Computed values

ordered HgAl1.5In0.5Te4 [C2] was studied in PBEsol+D3, where its volume equals 32 Å³ per atom. Within DFT-PBEsol, NaAu2CdGe2 [Imm2] is found to have a volume of 20 Å³ per atom. TiTaSi4 [P21/m] was studied in PET-MAD-S 1.6 (machine-learned potential), where its volume equals 14 Å³ per atom. Within DFT-PBEsol, Ga2GeSiO7 [Cm] is found to have a volume of 11 Å³ per atom. Within SevenNet-l3i5 (machine-learned potential), ordered Ga0.5Al0.5N [P3m1] is found to have a volume of 11 Å³ per atom. PbBi [P4/mmm] was studied in DFT (r2SCAN), where its volume equals 32 Å³ per atom. AuCuAl2 [P21/m] was studied in PET-MAD-S 1.6 (machine-learned potential), where its volume equals 16 Å³ per atom. Within PET-MAD-S 1.6 (machine-learned potential), ordered Hf0.5Ti0.5N [P4/mmm] is found to have a volume of 11 Å³ per atom. Within DFT-PBE, RuCuAl2 [P4/mmm] is found to have a volume of 14 Å³ per atom. In2GaAs3 [Cm] was studied in PET-OMat-S (machine-learned potential), where its volume equals 28 Å³ per atom. L12 PdPt3 was studied in DFT-PBE, where its volume equals 15 Å³ per atom. Within DFT-PBE, Al6SbP2As3 [P31m] is found to have a volume of 24 Å³ per atom. WS2 [P63/mmc] was studied in PET-MAD-S 1.6+D3(BJ) (machine-learned potential), where its volume equals 18 Å³ per atom. When it is measured, the volume is 17.68 Å³/atom (diffraction). TiTaO4 [Cmmm] was studied in MACE-MPA-0 (machine-learned potential), where its volume equals 11 Å³ per atom. ordered Si1.5Ge0.5N2O [P1] was studied in SevenNet-0 (machine-learned potential), where its volume equals 13 Å³ per atom. Within WC, chalcopyrite MgSiAs2 is found to have a volume of 24 Å³ per atom.